Simulation summary

| formula | symmetry | case | method | remark | result | expt. |
|---|---|---|---|---|---|---|
| L12 Fe3Pt | Pm-3m | - | PET-OMat-S (machine-learned potential) | - | volume 13.1 Å3/atom | volume 12.97 Å³/atom (diffraction) |
| Li2AuGe | F-43m | - | PET-OMAD-S (machine-learned potential) | - | volume 14.5 Å3/atom | volume 14.68 Å³/atom (diffraction) |
| Mo2RuSi6 | P-3m1, #164 | P = 3 GPa | DFT (r2SCAN) | - | volume 15.1 Å3/atom | - |
| FeScO3 | R32 | - | DFT (PBE) | not the ground state | magnetic moment per atom 1.00 μ_B/atom | - |
| WNi2CoO6 | R3, #146 | - | PBEsol+U | - | calculated band gap Eg 1.67 eV | - |
| 4H-SiC | P63mc, #186 | [11-20]–[1-100] shear strain: +2.4% | DFT (LDA) | - | calculated Eg^dir 3.208 eV | unstrained SiC (cubic, F-43m): smallest direct gap 6.0 eV (300 K) |
| ZnCd4Se5 | I-4m2, #119 | - | DFT (r2SCAN) | - | volume 27.6 Å3/atom | - |
| Li5AuCl6 | R3, #146 | +2.4% [0001] uniaxial strain | revPBE | - | calculated Eg^dir 2.907 eV | - |